First-principles data

## Cu2ZnSnSe2Te2 in C2, +1.5% uniaxial strain along [001]
DFT (PBEsol) results
atomic volume: 25.3 Å^3/atom

## Ca2BiI in R-3m
DFT (LDA) results
atomic volume: 32.8 Å^3/atom

## TiMnIrSn in No. 216
DFT (r2SCAN) results
atomic volume: 14.9 Å^3/atom

## ZrPt3Se6Te2 in P3m1
rev-vdW-DF2 results
atomic volume: 23.1 Å^3/atom

## HfTiSe2Te2 in No. 156
rev-vdW-DF2 results
atomic volume: 25.8 Å^3/atom

## BaGe2 in No. 191
rev-vdW-DF2 results
atomic volume: 29.0 Å^3/atom
lab value: BaGe2 (I41/amd): volume 27.93 Å³/atom (diffraction)

## Mg2Hg2SSe3 in No. 160, +1.5% uniaxial strain along [1-100]
DFT (r2SCAN) results
atomic volume: 27.1 Å^3/atom

## LaY2Co4Ga2 in No. 12, +0.75% uniaxial strain along [001]
DFT (PBEsol) results
atomic volume: 17.5 Å^3/atom

## HfAu2 in No. 139, at 9 GPa
DFT (PBEsol) results
atomic volume: 17.1 Å^3/atom

## LiCa2RuO6 in No. 87
N12 results
atomic volume: 10.9 Å^3/atom

## Sr2YO3F in No. 129
hybrid DFT (HSE06) results
atomic volume: 17.1 Å^3/atom

## mixed-valence perovskite CsAuBr3
DFT (PBEsol) results
atomic volume: 32.9 Å^3/atom

## Ni2Se3S in No. 12, C2/m order with 42% unlike pairs
rev-vdW-DF2 results
atomic volume: 17.2 Å^3/atom

## Cd2CoC10N4O8H14Cl4 in No. 2
hybrid DFT (HSE06) results
atomic volume: 12.9 Å^3/atom

## CoMo2Si2 in No. 12
PET-OMat-S (machine-learned potential) results
atomic volume: 13.4 Å^3/atom

## Li2InAlSSe3 in No. 1
hybrid DFT (HSE06) results
atomic volume: 23.7 Å^3/atom

## CsY2Br7 in No. 65
DFT (LDA) results
atomic volume: 33.5 Å^3/atom

## V3Co4Ge2Si2 in No. 71
MACE-MPA-0 (machine-learned potential) results
atomic volume: 12.6 Å^3/atom

## Sn2Sb3O10 in C2/m
DFT (PBEsol) results
atomic volume: 13.4 Å^3/atom

## Sc4CSb2 in No. 139
PET-OMat-S (machine-learned potential) results
atomic volume: 21.1 Å^3/atom

## Cd2HgSnTe4 in No. 1
PET-OMat-S (machine-learned potential) results
atomic volume: 35.4 Å^3/atom

## Ta5Fe in No. 65
MACE-MPA-0 (machine-learned potential) results
atomic volume: 16.9 Å^3/atom

## MgHg2Pb2Te5 in Imm2
DFT (PBEsol) results
atomic volume: 38.6 Å^3/atom

## InCoF6 in No. 148
DFT (PBEsol) results
atomic volume: 13.2 Å^3/atom